Simulation summary

BiSn3Sb5Te12, nanosheet; r2SCAN+rVV10; ionization potential (IP) 5.05 eV
antiperovskite RhFe3N (Pm-3m), (001) plane strained biaxially by +1%, remaining dimensions unchanged; PBE; highest spin magnetic moment among all atomic sites 2.558 μ_B; strain energy 2.910 meV/atom; average in-plane normal stress (+ tensile, − compressive) 4.162 GPa
trigonal HgCdAsCl (P3m1), under 0.5 GPa pressure; PBEsol; density of states N(E) averaged over approximately EF ± 0.2 eV 0.172 states/eV per atom
InGaPAs (P-4m2), -0.75% biaxial strain in the (001) plane; PBEsol (remark: without LO-TO splitting); highest phonon wavenumber at q = 0 (without LO–TO splitting) 344 cm⁻¹
wurtzite AlN; PET-OMat-S (machine-learned potential); average volume per atom 10.6 Å³ per atom [experiment: volume 10.43 Å³/atom (diffraction)]
cubic ordered Si0.5Sn0.5 (Fm-3m); PBEsol; polycrystalline longitudinal sound velocity 4.355 km/s; S-wave velocity of the polycrystalline material 2.058 km/s; Debye temperature from elastic constants 247.1 K
monoclinic Ni8PdPtFe2 (P2/m), ε_biax = +2% in the (001) plane; PBE; average volume per atom 12.2 Å³ per atom
hexagonal NbW3S8 (P-6m2), ε_biax = -1.5% in the (0001) plane; PBE+D3(BJ); average volume per atom 17.2 Å³ per atom
orthorhombic ordered SnSe0.5Te0.5 (Pmn21); rev-vdW-DF2; average volume per atom 29.8 Å³ per atom
tetragonal Sb2S2Te (I41md); LDA (remark: doubtful: it relaxed to a cell whose proportions differ from the given one's by over 8%); average volume per atom 27.7 Å³ per atom
CsCl-type AlSc; PBE; incompressibility 76 GPa
tetragonal Ni2LuB2C (I4/mmm); MS2; density of states N(E) averaged over approximately EF ± 0.2 eV 0.471 states/eV per atom
tetragonal In4La3Ca (I4mm); PBEsol; D(EF) 0.951 states/eV per atom
rhombohedral AlInO3 (R3); GLLB-SC (remark: doubtful); reciprocal of the direction-averaged inverse hole effective mass 2.715 m₀
β-WSi2; PBEsol; average volume per atom 13.3 Å³ per atom [experiment: WSi2 (I4/mmm): volume 13.48 Å³/atom (diffraction)]
cubic VTmBa2O6 (Fm-3m); PBE+U; a-axis lattice constant 8.276 Å
Ti2N2FBr, nanosheet, biaxially strained in plane by +1%; PET-OMat-S (machine-learned potential); strain energy 2.702 meV/atom; average in-plane stress (tensile positive) 1.981 N/m
rhombohedral ordered YSc0.5In0.5N2 (R3m), ε_biax = -2.4% in the (11-20) plane; PBEsol; lattice strain Δd/d0 of the (11-20) planes 1.547 %
tetragonal CSi5N8 (I-4), -0.5% uniaxial deformation along [001]; PET-OMat-S (machine-learned potential); strain energy 0.229 meV/atom; uniaxial tensile stress (negative in compression) -1.650 GPa
trigonal ordered InTe0.25Se0.5S0.25 (P3m1), uniaxial strain ∥ [1-100]: -3.6%, transverse dimensions constant; PBE+D3(BJ); mean NN distance 2.655 Å; shortest S–neighbor distance in the first coordination shell 2.553 Å; longest S–neighbour distance in the first coordination sphere 2.573 Å
monoclinic NbMnSi2 (P21); PBEsol; shortest Mn–neighbor distance in the first coordination shell 2.286 Å; longest Mn–neighbour distance in the first coordination sphere 2.286 Å
rock-salt HfN (Fm-3m); PBEsol; average volume per atom 11.4 Å³ per atom [experiment: volume 11.53 Å³/atom (diffraction)]
MoReS2Se2, nanosheet, biaxially strained in plane by +1.5%; PET-MAD-S 1.6 (machine-learned potential); strain energy 4.616 meV/atom; average in-plane stress (tensile positive) 1.579 N/m
anti-CdCl2-type Cs2O, ε_biax = -1.2% in the (0001) plane; PBE; strain energy 0.871 meV/atom; average in-plane normal stress (+ tensile, − compressive) -0.315 GPa